Calculated properties

When CsFeO6I [P312, trigonal] (external pressure of 5 GPa) is calculated with DFT (r2SCAN), the cell volume per atom is 15.4 Å³ per atom.
When YCoZn4 [F-43m] is calculated with MACE-MPA-0 (machine-learned potential), the cell volume per atom is 15.4 Å³ per atom.
We ran hybrid DFT (HSE06) on Fe3Rh4Si [I4/mmm, tetragonal] and found that its cell volume per atom is 13.1 Å³ per atom.
When Ga6Al2P5Sb3 [R3m, rhombohedral] is calculated with DFT (r2SCAN), the cell volume per atom is 23.5 Å³ per atom.
When Pd3CoPtNi5 [Pm, monoclinic] ((001) plane strained biaxially by -1.5%) is calculated with DFT (PBEsol), the cell volume per atom is 12.1 Å³ per atom.
When TaNbC2 [C2/m] (R-3m order) is calculated with DFT (PBEsol), the cell volume per atom is 11.0 Å³ per atom.
We ran PET-MAD-S 1.6 (machine-learned potential) on La2Pt2O7 [Fd-3m, cubic] and found that its cell volume per atom is 13.3 Å³ per atom.
Experiment gives unstrained Ag3AsS4 (Pmn21) a volume of 22.33 Å³/atom (diffraction). When Ag3AsS4 [Pmn21, orthorhombic] ((100) plane strained biaxially by +1%) is calculated with DFT (r2SCAN), the cell volume per atom is 22.7 Å³ per atom.
Experimentally, Ti3Ni4 (R-3) has a volume of 13.03 Å³/atom (293 K, diffraction). We ran PET-OMat-S (machine-learned potential) on Ti3Ni4 [I4/mmm, tetragonal] and found that its cell volume per atom is 13.1 Å³ per atom.
We ran DFT (r2SCAN) on Ca6Bi2O [Fm-3m, cubic] and found that its cell volume per atom is 27.4 Å³ per atom.
We ran DFT (r2SCAN) on Pb3CdS4 [I4/mmm, tetragonal] and found that its cell volume per atom is 25.2 Å³ per atom.
We ran DFT (PBEsol) on ordered Cd0.2Zn0.8O [I4/mmm, tetragonal] ((001) plane strained biaxially by -2%) and found that its cell volume per atom is 10.4 Å³ per atom.
When Ca2Cu6P5 [I4/mmm, tetragonal] ((001) plane strained biaxially by -2.4%) is calculated with DFT (r2SCAN), the cell volume per atom is 14.6 Å³ per atom.
When CaCuAsF [P4/nmm, tetragonal] (+1% [100] uniaxial strain) is calculated with r2SCAN+D3(BJ), the cell volume per atom is 16.0 Å³ per atom.
When La4Ge2SSe [Cmmm, orthorhombic] (external pressure of 2 GPa) is calculated with DFT (PBEsol), the cell volume per atom is 26.8 Å³ per atom.
When PtGeO [Pca21, orthorhombic] is calculated with DFT (r2SCAN), the cell volume per atom is 14.0 Å³ per atom.
We ran OFR2 on Ni3In2Bi [P6/mmm, hexagonal] ((0001) plane strained biaxially by +2.25%) and found that its cell volume per atom is 17.9 Å³ per atom.
When Cu2GeAs2 [I-42d] is calculated with DFT (r2SCAN), the cell volume per atom is 18.6 Å³ per atom.
We ran MACE-MPA-0 (machine-learned potential) on Ru3Cu2Co2 [C2/m, monoclinic] and found that its cell volume per atom is 12.6 Å³ per atom.
We ran DFT (PBEsol) on Fe4N3 [I4/mmm] (no spin) and found that its cell volume per atom is 8.1 Å³ per atom.
We ran PET-OMat-S (machine-learned potential) on La2Mn17 [R-3m, rhombohedral] and found that its cell volume per atom is 13.7 Å³ per atom.
When Mg2GeSe4 [Fd-3m, cubic] is calculated with mBEEF, the cell volume per atom is 23.1 Å³ per atom.
When CS2 [P42/mnm, tetragonal] (external pressure of 0.5 GPa) is calculated with r2SCAN+D3(BJ), the cell volume per atom is 25.0 Å³ per atom.
We ran DFT (r2SCAN) on TiTe3 [P4/mmm, tetragonal] ((110) plane strained biaxially by -1%) and found that its cell volume per atom is 28.4 Å³ per atom.